Simulation summary

Within r²SCAN, orthorhombic Tl2Pr (Cmmm, orthorhombic) is found to have a density of 10.54 g/cm³, an energy above competing phases of 34 meV/atom and a states at Fermi level of 0.55 per eV per atom.
Within r²SCAN, orthorhombic AuZr3O (Cmcm, orthorhombic) is found to have a free path beyond which half of the heat is carried at 300 K by the Boltzmann equation in r2SCAN of 40.5 nm and a share of the heat-carrying phonons' scattering that is by four-phonon collisions at 300 K by the Boltzmann equation in r2SCAN of 5.2 %.
A (10-10)-oriented surface of GaInO3 II was studied in r²SCAN, where its surface energy equals 1.16 J/m2.
wolframite-type manganese molybdate (P2/c, monoclinic) was studied in r²SCAN+U+rVV10, where its theoretical least direct gap equals 1.82 eV.
Within strained cells' stresses (r²SCAN), MgZnTeSe (Pca21) (temperature: 900, bands: hse06, carriers: electrons, doping: 19) is found to have a longitudinal modulus, as AMSET was given it of 76 GPa.
trigonal TiLi2As2 (P-3m1, trigonal) was studied in r²SCAN+rVV10, where its volume equals 16.9 Å³/atom.
Within r²SCAN+rVV10, orthorhombic Bi4Pt4Ba3 (Immm, orthorhombic) is found to have a shear modulus of 16 GPa and a Young's modulus of 46 GPa.
Within DD-RSH-CAM, NaLi3(NH2)4 (I-4) is found to have a theoretical band gap of 6.79 eV.
Pb2WO5 (P21/c) was studied in HISS, where its theoretical band gap by HISS equals 4.32 eV and its theoretical excess of the least direct gap over the band gap by HISS equals 0.04 eV. In experiments on Pb2WO5 (C2/m), the band gap is 3.9 eV (powder, UV/Vis reflectance absorption edge).
ZnBeO2 (I-42d) was studied in HSE, where its theoretical least direct gap equals 4.55 eV.
stannite Cu2CdSnS4 (I-42m) (element: Sn) was studied in PBEsol, harmonic, where its root-mean-square displacement of Sn along one axis at 298 K by PBEsol equals 0.0978 Å.
β-CdP2 (P43212) was studied in HSE, where its theoretical least direct gap equals 2.30 eV and its theoretical band gap with spin-orbit coupling equals 2.12 eV. Measurements on it find a band gap of 2.06 eV (single crystal, 300 K) and a band gap of 2.02 eV (single crystal, 293 K).